Q: What does PET-OMat-S (machine-learned potential) give for RuCoPt2Si8 [P2/m] (at 2.5 GPa)?
A: The volume per atom is 14.9 Å3/atom.

Q: What does SevenNet-0 (machine-learned potential) give for HfZr₃O₈ (hafnium zirconium oxide) [P4̄2m]?
A: The volume per atom is 11.6 Å3/atom.

Task: estimate the DFT-PBEsol result for BaSr₂Ru₃O₉ (barium strontium ruthenium oxide) [P4/mmm] (+0.8% biaxial strain parallel to (100)).
Answer: volume per atom 12.3 Å3/atom

Task: estimate the DFT-PBEsol result for Mg₃Zn₅Se₈ (magnesium zinc selenide) [Pm].
Answer: volume per atom 23.8 Å3/atom

As measured, unstrained SrRuO3 (Pnma) has a volume of 12.08 Å³/atom (diffraction).
Task: estimate the DFT-PBE result for SrRuO₃ (SRO) [I4/mcm] (-2.4% biaxial strain parallel to (100)).
Answer: volume per atom 12.1 Å3/atom

Q: What does DFT (LDA) give for BiSb [R3m]?
A: The volume per atom is 31.2 Å3/atom.

Task: estimate the DFT-PBEsol result for Mn₂Te₃ (manganese telluride) [R3̄c] (+1.6% biaxial strain parallel to (0001)).
Answer: volume per atom 22.5 Å3/atom

Task: estimate the PET-OMat-S (machine-learned potential) result for TaTiGeSi₃ [C222] (-1.5% biaxial strain parallel to (010)).
Answer: volume per atom 14.6 Å3/atom

Task: estimate the PBE+D3(BJ) result for Bi₃Te₂Se [P3m1] (-2.4% biaxial strain parallel to (0001)).
Answer: volume per atom 31.4 Å3/atom

As measured, Mo (Im-3m) has a volume of 15.57 Å³/atom (diffraction).
Q: What does PBE+SOC give for body-centered cubic molybdenum?
A: The volume per atom is 15.8 Å3/atom.

Task: estimate the MACE-MPA-0 (machine-learned potential) result for HgB₂TiO₆ [R3̄] (-0.75% biaxial strain parallel to (0001)).
Answer: volume per atom 10.8 Å3/atom

Experimentally, unstrained BP (F-43m) has a volume of 11.68 Å³/atom (diffraction).
Task: estimate the DFT-PBEsol result for zincblende boron phosphide (uniaxially strained by -4.5% along [111]).
Answer: volume per atom 11.1 Å3/atom

Task: estimate the MACE-MPA-0 (machine-learned potential) result for Ni₃Ag₃Sn₂ intermetallic [P4mm] (under an applied pressure of 2 GPa).
Answer: volume per atom 15.8 Å3/atom

When unstrained Si3N4 (P31c) is measured, the volume is 10.49 Å³/atom (diffraction).
Q: What does PET-OMAD-S (machine-learned potential) give for α-Si3N4 [P31c] (-1.5% uniaxial strain along [11-20])?
A: The volume per atom is 10.5 Å3/atom.

Task: estimate the DFT-PBE result for InAlP₂ (indium aluminum phosphide) [R3m] (-2% biaxial strain parallel to (0001)).
Answer: volume per atom 22.9 Å3/atom

Q: What does DFT-PBEsol give for RuCoNiSi₆ (ruthenium cobalt nickel silicide) [I4mm] (under an applied pressure of 4.5 GPa)?
A: The volume per atom is 13.0 Å3/atom.